Computed values

r2SCAN+D3(BJ) run on SSeSn (P6₃mc, no. 186), -0.75% biaxial strain in the (0001) plane finished: calculated VBM–CBM gap = 0.9 eV; vs observed: SSeSn (alloy, P-3m1): band gap 1.59 eV (nanostructure, diffuse reflectance)
MACE-MPA-0 (machine-learned potential) run on ordered BaSe₀.₇₅S₁.₂₅ (P1, no. 1) finished: average volume per atom = 32 A^3/atom